At the DFT-PBEsol level, As1 S3 Y4 in I4/mmm, tetragonal shows a resistivity ρ at 300 K of 19.6 μΩ cm.

At the DFT-PBEsol level, RaPdO$_{3}$ (radium palladium oxide) in P6$_{3}$mc, hexagonal shows a bulk modulus B$_{0}$ of 68 GPa.

According to DFT-HSE06, CoB in P-6m2 has a mean atomic volume of 8.0 Å3/atom. Measurements on CoB (Pnma) find a volume of 7.86 Å³/atom (diffraction).

According to DFT-r2SCAN, SrSi$_{2}$ (strontium disilicide) in P6$_{3}$/mmc, hexagonal has a heat of formation of -0.39 eV/atom. Experimentally, SrSi2 (I41/amd) has a formation enthalpy of -120.9 kJ/mol (298 K, Knudsen effusion mass spectrometry and weight loss).

At the HISS level, Co$_{3}$Si (cobalt silicide) in P6$_{3}$/mmc, hexagonal (+2.4% uniaxial strain along [0001], other dimensions held) shows a DOS within ~0.2 eV of E$_{F}$ of 0.449 states/eV per atom, a ΔE vs. the undeformed cell of 9.655 meV per atom and a σ$_{uniaxial}$ (tensile > 0) of 12.93 GPa.

According to SevenNet-0 (machine-learned potential), ordered KAl$_{0.5}$In$_{0.5}$Te$_{2}$ in I-42m, tetragonal has a lowest Γ-point phonon frequency excluding acoustic modes (imaginary reported as negative) of 43.31 cm^-1.

According to SOGGA11, PtNiCuAl$_{3}$ intermetallic in P3m1, trigonal has a ρλ along the c-axis of 15.46 10⁻¹⁶ Ω m².

According to DFT-r2SCAN, TaIrAl intermetallic in P-62m, hexagonal has a mean atomic volume of 15.5 Å3/atom.

At the r²SCAN+D3(BJ) level, As1 Ca1 La1 S1 in R3m, rhombohedral shows a calculated band-gap energy of 0.92 eV.

At the PET-MAD-S 1.6 (machine-learned potential) level, WO$_{2}$ (tungsten dioxide) in Fm-3m, cubic (+1% biaxial strain in the (001) plane) shows a lowest Γ-point phonon frequency excluding acoustic modes (imaginary reported as negative) of 391.9 cm^-1.

According to DFT (LDA), ordered Mg$_{0.5}$Hg$_{0.5}$S in Cm, monoclinic has a heat of formation of -0.85 eV/atom.

At the DFT-r2SCAN level, ordered Sn$_{0.5}$Ge$_{0.5}$Se$_{0.75}$Te$_{0.25}$ in Pm, monoclinic (+1.5% uniaxial strain along [010]) shows a calculated band-gap energy of 0.75 eV.

At the MACE-MPA-0 (machine-learned potential) level, Al1 H1 Na1 P1 in P6$_{3}$mc, hexagonal (at 5 GPa) shows a mean atomic volume of 15.4 Å3/atom.

According to PET-OMat-S (machine-learned potential), Cu2 Mg1 S4 Si1 in Pc, monoclinic (remark: without LO-TO splitting) has a highest-frequency Γ mode without LO–TO splitting of 496 cm^-1.

At the DFT-PBEsol level, BaMg2SeS2 in Immm (+3% uniaxial strain along [001], other dimensions held) shows a lowest Γ-point phonon frequency excluding acoustic modes (imaginary reported as negative) of 45.21 cm^-1, a mean clamped-ion dielectric constant of 5.511 and a long-wavelength index of refraction (isotropic average) of 2.348.

According to WC, Zn4Se3Te in Cm has a calculated band-gap energy of 0.68 eV.

According to DFT-r2SCAN, PbCdS$_{2}$ (lead cadmium sulfide) in R-3m, rhombohedral has a unit-cell parameter a of 4.035 angstrom, a unit cell dimension c of 19.83 angstrom, a ρ$_{calc}$ of 6.837 g/cm³ and a mean nearest-neighbor separation of 2.809 angstrom.

At the PET-OMAD-S (machine-learned potential) level, C1 Ge8 Si1 in Imm2, orthorhombic shows a bulk modulus B$_{0}$ of 79 GPa.

At the DFT-PBEsol level, YPdLi$_{4}$ intermetallic in F-43m, cubic (remark: without LO-TO splitting) shows a highest-frequency Γ mode without LO–TO splitting of 584 cm^-1.

At the DFT-HSE06 level, Ag$_{2}$ZnPbO$_{4}$ (silver zinc lead oxide) in I-4, tetragonal shows a m$_{e}$* of 0.12 m_0.

According to DFT-r2SCAN, B2 C2 Ca1 in I4/mcm, tetragonal (remark: without LO-TO splitting) has a highest-frequency Γ mode without LO–TO splitting of 1297 cm^-1.

According to DFT-HSE06, K4 O3 Pd2 S3 in Cm, monoclinic has a heat of formation of -0.64 eV/atom.

At the PET-OMAD-S (machine-learned potential) level, ZrTaN$_{2}$ (zirconium tantalum nitride) in P-3m1, trigonal shows a mean atomic volume of 11.4 Å3/atom.

At the optB86b-vdW level, Sc$_{2}$VPd$_{3}$ intermetallic in P2/m, monoclinic shows a DOS within ~0.4 eV of E$_{F}$ of 0.897 states/eV per atom, a spin polarization near E$_{F}$ of 28.87 % and a largest single-site spin moment (m$_{max}$) of 2.194 μB.

At the DFT-r2SCAN level, Cl3 Hg3 N1 in Pm, monoclinic shows a heat of formation of -0.22 eV/atom.

At the DFT-PBEsol level, La3ZnGa2 in P4/mmm shows a lowest Γ-point phonon frequency excluding acoustic modes (imaginary reported as negative) of 60.35 cm^-1.

According to DFT-r2SCAN, MgBe$_{3}$Se$_{4}$ (magnesium beryllium selenide) in P-43m, cubic has a polycrystalline longitudinal sound velocity of 5.558 km/s, a transverse sound velocity v$_{t}$ of the polycrystalline aggregate of 3.100 km/s and a Debye temperature from elastic constants of 382.6 K.

According to DFT-r2SCAN, CdMg6S7 in R3m has a ρ$_{calc}$ of 2.482 g/cm³, a mean nearest-neighbor separation of 2.456 angstrom, a unit-cell parameter a of 4.026 angstrom, a unit cell dimension c of 69.04 angstrom and a mean distance d$_{avg}$ of the 4 nearest atoms from the Mg site of 2.456 angstrom.

According to PET-OMAD-S (machine-learned potential), RbScS$_{2}$ (rubidium scandium sulfide) in R-3m, rhombohedral (on the lattice of RbYS2) (remark: without LO-TO splitting) has a highest-frequency Γ mode without LO–TO splitting of 286 cm^-1.

According to DFT-r2SCAN, As1 Be3 H3 Sb2 Sr3 in R3, rhombohedral has a maximum phonon frequency at Γ (simulation cell) of 1493 cm^-1 and a ΔE$_{mix}$ vs. P3m1 SrBeAsH and P3m1 SrBeSbH of 6.993 meV per atom.

At the evGW@r²SCAN level, CsLiMgO2 in C2/m shows a calculated band-gap energy of 6.24 eV.

At the DFT-PBEsol level, LaYAuGe in Amm2 shows a bulk modulus B$_{0}$ of 75 GPa.